Compound  Symmetry  System  experimental value  Functional  Remark  Theoretical widest gap near the Fermi level [eV]  Theoretical gap between filled and empty levels [eV]
2H-SiC  -  -  band gap 3.3 eV (2H)  LDA  -  2.173  2.173
hexagonal ordered GaSe0.5S0.5  P-6m2  Cl_S center, on 1 of 8 sublattice sites  -  HSE03  -  0.608  0.000
Sn3Ge2SiN8  Pm  -  -  PBE+D3  -  0.514  0.514
orthorhombic CdMg3SeTe3  Pmm2  neutral v_Te center (next to 1 Cd and 3 Mg), 32-site supercell  -  PBEsol  -  1.837  1.837
KLuS2  R-3m  -  optical gap 4.03 eV (at room temperature, by photoluminescence excitation, on Eu-doped single-crystalline platelets)  HSE06@PBE  -  3.537  3.537
hexagonal MgS  P63mc  -  -  LAK  -  4.596  4.596
orthorhombic Hf2ZrMoO8  Amm2  neutral v_O center (site 4 of 6), 24-site supercell  -  PBE0@PBE  doubtful: the step to a band edge, which was taken from another method's bands, may not hold here  2.409  2.409
hexagonal MoN2  P63/mmc  Nb_Mo center, on 1 of 8 sublattice sites  -  PBEsol  -  0.849  0.000